When YPb3 (space group Pm-3m) (on the lattice of CaPb3) is calculated with GGA-PBEsol, the mean distance to the nearest neighbour is 3.441 Å and the mean distance from the Y site to its 12 nearest neighbours is 3.441 Å.

When HfTi$_2$C$_3$ (space group C2/m, monoclinic) (-2% [100] uniaxial strain) is calculated with GGA-PBE (remark: doubtful: the k-mesh, or the interpolation on it, may be too coarse), the density of states within about 0.4 eV of the Fermi level is 0.160 states/eV per atom.

When Cd4SSeTe2 (space group P4/mmm) is calculated with SevenNet-l3i5 (machine-learned potential), the formation energy is -0.35 eV per atom.

We ran GGA-PBEsol on Mg$_3$CTe (space group Pm-3m, cubic) (-2.4% biaxial strain parallel to (001)) and found that its volume is 17.2 Å³ per atom.

We ran optB88-vdW on trigonal Te (under +3% shear between [1-100] and [0001]) and found that its lowest optical phonon at the zone centre (negative if imaginary) is 59.64 cm⁻¹.

We ran PET-OMAD-S (machine-learned potential) on SnGe9 (space group Imm2) and found that its bulk modulus is 59 GPa.

When CsRbPdIBr5 (space group Imm2) is calculated with r²SCAN, the lattice constant a is 7.668 Å, the lattice constant b is 7.759 Å, the lattice constant c is 10.52 Å, the density is 4.516 g/cm³, the mean distance to the nearest neighbour is 2.807 Å and the shortest distance from Br to its first shell of neighbours is 2.497 Å.

When FeNiP$_2$Br$_2$ (space group Pm, monoclinic) (-2.4% biaxial strain parallel to (001)) is calculated with PET-OMat-S (machine-learned potential) (remark: doubtful: it relaxed to a cell whose proportions differ from the given one's by over 8%), the volume is 17.4 Å³ per atom.

When InScN$_2$ (space group Cm, monoclinic) is calculated with GGA-PBEsol, the static dielectric constant is 12.9.

We ran PBE+D3(BJ) on AgHgAsS$_3$ (space group Cc, monoclinic) (-0.5% biaxial strain parallel to (001)) and found that its mean electron effective mass is 0.54 electron masses.

We ran BLYP on Ti5HfCN5 (space group Cm) (remark: doubtful: it includes the strain energy of another functional's geometry) and found that its formation energy is -1.76 eV per atom.

When CoNiPAs (space group Pmm2) is calculated with r²SCAN, the lattice constant a is 3.475 Å, the lattice constant b is 4.953 Å, the lattice constant c is 5.988 Å, the density is 7.203 g/cm³ and the mean distance to the nearest neighbour is 2.323 Å.

We ran GGA-PBEsol on Pb$_2$BiNbO$_6$ (space group Pmm2, orthorhombic) (remark: doubtful) and found that its hole mass (harmonic mean over directions) is 1.442 m_e.

When CdS (space group P6$_3$mc, hexagonal) (at the lattice parameters of CdSe) is calculated with HSE, the calculated smallest direct gap is 1.935 eV. Experimentally, unstrained CdS (P63mc) has a band gap of 2.42 eV (bulk).

We ran PW91 on SnSi$_3$Ge$_4$ (space group Cm, monoclinic) (Cm ordered phase, 46% dissimilar pairs) and found that its calculated band gap is 0.15 eV.

We ran GGA-PBEsol on NaCl-type AlSb and found that its volume is 23.1 Å³ per atom. In experiments on AlSb (F-43m), the volume is 28.86 Å³/atom (diffraction).

When Ga$_2$TeS (space group P4/mmm, tetragonal) (at a pressure of 1 GPa) is calculated with DFT-LDA, the density of states within about 0.2 eV of the Fermi level is 0.308 states/eV per atom and the mean Fermi velocity is 9.636 10⁵ m/s.

We ran GGA-PBE on Ni (space group Fm-3m, cubic) and found that its net magnetic moment is 0.62 μB per atom. When it is measured, the saturation moment per atom is 0.616 μB.

We ran HSE on ZrSe$_2$ (space group P-3m1, trigonal) (at a pressure of 3 GPa) and found that its calculated band gap is 0.53 eV. Measurements on ZrSe2 (P-3m1) at ambient pressure find a band gap of 1.2 eV.

When NbPI (space group P3m1, trigonal) is calculated with PBE+D3(BJ), the volume is 21.8 Å³ per atom.

We ran GGA-PBE on bcc Fe (b.c.c. input cell) and found that its volume is 11.3 Å³ per atom. In the lab, it shows a volume of 11.78 Å³/atom (298 K, diffraction).

We ran GGA-PBEsol on SrY$_2$CoO$_5$ (space group Immm, orthorhombic) (without spin polarization) and found that its lattice constant a is 3.699 Å, its lattice constant b is 5.579 Å, its lattice constant c is 10.99 Å, its density is 5.921 g/cm³ and its mean distance to the nearest neighbour is 2.131 Å.

When Ni$_2$Si (space group I4/mmm, tetragonal) is calculated with GGA-PBEsol (remark: without LO-TO splitting), the highest zone-center phonon frequency is 416 cm⁻¹.

When Ca4PTaS8 (space group C2/m) is calculated with SevenNet-l3i5 (machine-learned potential), the volume is 22.5 Å³ per atom.